Na4GeO4 [P-1] was studied in PET-OMAD-S (machine-learned potential), where its mean atomic volume equals 13.7 Å^3/atom.
cubic Ni2SiV [Fm-3m] was studied in GGA-PBEsol, where its heat of formation equals -0.41 eV per atom.
orthorhombic AlGaNSb [Pmm2] was studied in GGA-PBE, where its lowest ω_opt(Γ) (< 0 if imaginary) equals 97.18 cm⁻¹.
Within GGA-PBE, orthorhombic GeSi [Pmma] ((010) plane strained biaxially by -3%) (remark: without LO-TO splitting) is found to have a highest-frequency Γ mode without LO–TO splitting of 507 cm⁻¹. As measured, Si0.5Ge0.5 (diamond-type random alloy, Fd-3m) has a highest zone-centre phonon of 490 cm⁻¹ (film, 300 K, Raman scattering).
hexagonal INbP [P-6m2] ((0001) plane strained biaxially by +1.5%) was studied in PBE+D3(BJ), where its lattice strain perpendicular to the (0001) planes equals -1.086 %.
monoclinic HfO4Zr [Pc] (uniaxial [010] strain of +2.4%, laterally clamped) was studied in GGA-PBEsol, where its mean distance to the closest neighbouring atom equals 2.068 Å, its shortest bond length from Hf to its first coordination sphere equals 2.045 Å and its maximum first-shell Hf–neighbour separation r_max equals 2.288 Å.
rhombohedral AlBiSb2Te6 [R3m] ((0001) plane strained biaxially by +0.8%) was studied in rev-vdW-DF2, where its density of states within about 0.2 eV of the Fermi energy equals 0.051 states/eV per atom, its strain energy equals 0.812 meV per atom and its mean in-plane stress σ∥ (positive = tensile) equals 0.510 GPa.
cubic SrF2 [Fm-3m] was studied in GGA-PBEsol, where its static dielectric constant equals 7.3. As measured, SrF2 (Fm-3m) has a static permittivity of 6.465 (300 K, capacitance at 1 kHz).
Within DFT-LDA, cubic In2Ni [Fm-3m] is found to have a density of states within about 0.2 eV of the Fermi energy of 0.418 states/eV per atom and a mean Fermi speed of 10.12 10⁵ m/s.
cubic perovskite BaO3Ti was studied in HSE03, where its theoretical energy gap equals 3.03 eV. As measured, it has a band gap of 3.41 eV (thermal gap from high-temperature equilibrium conductivity (above 600 C), conductivity minimum vs PO2).
Within r²SCAN, Pd2Ni6GeSi7 [Pm] is found to have a density of states within about 0.4 eV of the Fermi energy of 0.280 states/eV per atom.
Within GGA-PBE, cubic Cu2F6KRb [Fm-3m] is found to have a Poisson's ratio (Voigt–Reuss–Hill average) of 0.305, a polycrystalline longitudinal sound velocity of 5.118 km/s, a transverse acoustic velocity vT in polycrystalline form of 2.711 km/s and an elastic-constant Debye temperature TD of 374.0 K.
In2GaAlO6 [P-6m2] was studied in PBEsol+D3(BJ), where its conduction-band effective mass equals 0.23 m_e.
Within GGA-PBE, tetragonal O2Zr (uniaxial [001] strain of +1%, laterally clamped) is found to have a theoretical energy gap of 4.11 eV. In the lab, unstrained O2Zr (tetragonal, P42/nmc) shows a band gap of 5.8 eV.
Within PET-OMAD-S (machine-learned potential), monoclinic O7ScSi2Y [C2] ((001) plane strained biaxially by -0.5%) is found to have a strain energy of 0.413 meV per atom and a mean in-plane stress σ∥ (positive = tensile) of -1.081 GPa.
MgAu4Sn [F-43m] was studied in GGA-PBE, where its mean atomic volume equals 20.6 Å^3/atom.
orthorhombic Ba2Cl3Cs2I3 [Pmmm] was studied in PBE+D3(BJ), where its theoretical lowest direct band-gap energy E_dir equals 3.781 eV.
MnCoPt2 [Pmmm] (-3.6% uniaxial strain along [100]) was studied in DFT-LDA, where its magnetization M equals 0.00 μ_B/atom.
Within GGA-PBEsol, cubic Cu2Ni [Fm-3m] is found to have a lowest ω_opt(Γ) (< 0 if imaginary) of 187.4 cm⁻¹.
Within GGA-PBEsol, tetragonal Co2FeMnNi4 [P-4m2] is found to have a density of states within about 0.2 eV of the Fermi energy of 1.035 states/eV per atom, a spin polarization P close to the Fermi level of -6.52 % and a maximum site-projected spin moment of 2.748 Bohr magnetons.
Within SevenNet-0+D3(BJ) (machine-learned potential), trigonal Ga4SSeTe2 [P3m1] is found to have a mean atomic volume of 26.2 Å^3/atom.
cubic HfO3Pb (Pmmm initial structure) was studied in DFT-LDA, where its theoretical lowest direct band-gap energy E_dir equals 2.357 eV. As measured, HfO3Pb (perovskite, Pbam) has a band gap of 3.4 eV (optical measurement).
monoclinic C2Co3Ni [Pm] was studied in SCAN, where its density of states within about 0.2 eV of the Fermi energy equals 0.558 states/eV per atom.
Within GGA-PBE, WC-type TeZr is found to have a lattice parameter along the a axis of 3.795 Å, a unit cell dimension c of 3.890 Å, a calculated density of 7.490 g/cm³ and a mean distance to the closest neighbouring atom of 2.930 Å. Experimentally, TeZr (P-6m2) has a = 3.763, c = 3.862 Å (diffraction).
An ultrathin sheet of BiMnSbTe4 was studied in GGA-PBEsol, where its maximum site-projected spin moment equals 4.022 Bohr magnetons.
Within PBE0@PBE, cubic N4Zr3 [I-43d] is found to have a theoretical energy gap of 3.42 eV. Measurements on N4Zr3 (cubic (c-N4Zr3), I-43d) find a band gap of 1.6 eV.
Within PBE+U, Al2CoO4 spinel is found to have a theoretical gap between occupied and unoccupied bands at the sampled k-points (may overestimate the band gap, reported as 0 below 0.1 eV) of 3.47 eV.
CuAu-I AlAs2Ga was studied in PET-OMat-S (machine-learned potential), where its mean atomic volume equals 23.7 Å^3/atom.
Within PW91, L10 FePt ((001) plane strained biaxially by -1%) is found to have a theoretical energy gap of 0.00 eV.
Cd4AsPCl2 [P1] was studied in PBE+D3(BJ) (remark: doubtful: it includes the strain energy of another functional's geometry), where its total energy with respect to the Pm configuration with 46% unlike-atom pairs equals -43.44 meV per atom.
tetragonal Se2Zr [P42/nmc] (at 2 gigapascals) was studied in MS2, where its theoretical energy gap equals 0.65 eV. As measured, Se2Zr (P-3m1) at ambient pressure has a band gap of 1.18 eV.
trigonal As2In3Sb [P3m1] was studied in PET-OMAD-S (machine-learned potential), where its bulk elastic modulus equals 47 GPa.